First-principles data

Compound  Space group  Case  Theory  Remark  Result  observed
SO2  P21  at 6 GPa  HSE06+D3  -  lowest ω_opt(Γ) (< 0 if imaginary) 82.93 cm-1  -
Al5As3Sb2  R3m  -  PET-OMAD-S (machine-learned potential)  -  K0 59 GPa  -
InAlY2Cl8  P-1  -  optB86b-vdW  -  computed smallest direct gap 2.305 eV  -
Zn4HgSSe4  R3m  -  MACE-MPA-0 (machine-learned potential)  -  Hill-averaged shear modulus GH 22.30 GPa; Young's modulus (Voigt–Reuss–Hill average) 58.79 GPa; stiffness matrix element C11 87.70 GPa; stiffness matrix element C12 35.67 GPa; stiffness matrix element C13 33.17 GPa; stiffness matrix element C33 107.1 GPa  -
Ti3CN2  Cm  -  SOGGA11  -  electronic density of states near the Fermi level (within about 0.2 eV) 0.834 states/eV per atom  -
VHf2NbC4  Pmmm  -  HSE12s  -  computed energy gap 0.00 eV  -
GaCaPO  P3m1  -  GGA-PBEsol  -  cell volume per atom 17.5 Å^3/atom  -
MoTi3N2  Imm2  -  r²SCAN  doubtful: the average over energy may be far from the value at the Fermi level itself, and can even change the other way  electronic density of states near the Fermi level (within about 0.2 eV) 0.665 states/eV per atom  -
Sr2Ta2O7  Cmcm  +3.38% shear strain between [100] and [001]  GW (G₀W₀@PBEsol)  -  computed smallest direct gap 4.634 eV  unstrained Sr2Ta2O7 (Cmcm): band gap = 4.6 eV
Ti2RuAl  Immm  -  GGA-PBEsol  -  computed energy gap 0.00 eV  -
VHf2N3  Immm  -  r²SCAN  without LO-TO splitting  highest optical phonon frequency at Γ 570 cm-1  -
InHOSe  P21/m  -  GGA-PBEsol  without LO-TO splitting  highest optical phonon frequency at Γ 3291 cm-1  -
Zn3Hg4Se2Te5  R3m  +2.4% (11-20) biaxial strain, out-of-plane dimension fixed  PET-OMAD-S (machine-learned potential)  -  elastic strain energy 10.83 meV per atom; ⟨σ∥⟩ (tension positive) 2.284 GPa  -
ZnTiLaGe2  I-4m2  -  PET-OMat-S (machine-learned potential)  -  cell volume per atom 20.5 Å^3/atom  -
Bi3In4P  P-43m  -  r²SCAN  -  computed energy gap 0.00 eV  -
TaWTi2C4  R3m  -  vdW-DF3-opt1  -  computed energy gap 0.00 eV  -
CuSnF6  P-1  -  CHGNet 0.3.0 (machine-learned potential)  -  lowest ω_opt(Γ) (< 0 if imaginary) 78.76 cm-1  -
SiP  I4mm  on the lattice of GeP  r²SCAN  -  electronic density of states near the Fermi level (within about 0.2 eV) 0.200 states/eV per atom; Fermi velocity averaged over the Fermi surface 14.68 10⁵ m/s; orientationally averaged unscreened plasma frequency 7.881 eV; ωp (basal plane) 9.412 eV; Drude plasma energy ħω_p along the c axis 3.026 eV; orientation-averaged ρλ product 11.57 10⁻¹⁶ Ω m²  -
VYSe4  I41/a  -  HSE  without LO-TO splitting  highest optical phonon frequency at Γ 361 cm-1  -
dicopper tin trisulfide  Imm2  -  BEEF-vdW  -  cell volume per atom 21.1 Å^3/atom  Cu2SnS3 (Cc): volume = 20.11 Å³/atom (diffraction)
arsenic selenide  P-3m1  -  rev-vdW-DF2  -  cell volume per atom 24.1 Å^3/atom  As2Se3 (P21/c): volume = 25.62 Å³/atom (diffraction)
CuAgRhTa  F-43m  -  GGA-PBEsol  -  lowest ω_opt(Γ) (< 0 if imaginary) 129.4 cm-1  -
Pb2Hf  Cmcm  -  MACE-MPA-0 (machine-learned potential)  -  lowest ω_opt(Γ) (< 0 if imaginary) 30.35 cm-1  -
GaIn3Sb3As  Pmm2  -  optB88-vdW  without LO-TO splitting  highest optical phonon frequency at Γ 213 cm-1  -
LaTi2InC  P4/mmm  on the lattice of LaTi2AlC  SCAN+rVV10  doubtful: the cells may be in different spin or electronic states, so their differences needn't come from the stated change  electronic density of states near the Fermi level (within about 0.2 eV) 0.673 states/eV per atom  -
TiGeSi  F222  -  LDA (VWN)  -  electronic density of states near the Fermi level (within about 0.2 eV) 0.378 states/eV per atom  -
Ga7N2P2As3  R3m  biaxially strained by -0.75% in the (0001) plane  GGA-PBEsol  -  elastic strain energy 1.183 meV per atom; ⟨σ∥⟩ (tension positive) -1.371 GPa  -
Pb3CdS3Se  R3m  -  BEEF-vdW  -  formation energy -0.59 eV atom⁻¹  -
WNi4  I4/m  -2.4% uniaxial strain along [110]  HSE  -  computed energy gap 0.00 eV  -
MgAgZn2  I4/mmm  -  HSE  -  lowest ω_opt(Γ) (< 0 if imaginary) 108.6 cm-1  -
zirconium(IV) nitride  R-3m  biaxially strained by +0.8% in the (0001) plane  GGA-PBEsol  -  elastic strain energy 2.109 meV per atom; ⟨σ∥⟩ (tension positive) 3.546 GPa  -
Sn2FeLiO6  R3  -  MACE-MPA-0 (machine-learned potential)  not the ground state  cell volume per atom 11.6 Å^3/atom  -